lithium metagermanate (Li2GeO3) [Cmc21, no. 36] by DFT-PBEsol => highest vibrational frequency at Γ including longitudinal-transverse optical splitting 875 cm^-1
N8Si5Sr2 [Pmn21, no. 31] by r2SCAN+D3 => atomic volume 12.0 Å³/atom
TaCl3 [C2/m] by r2SCAN+D3 => spin magnetic moment μS on the tantalum atom 0.00 Bohr magnetons
Cl3CsIn [I4/m, no. 87] by HSE06+D3 => computed bandgap energy 2.69 eV; vs experimental value: optical gap = 2.9 eV (charge-ordered distorted double perovskite, 300 K, optical absorbance in diamond anvil cell)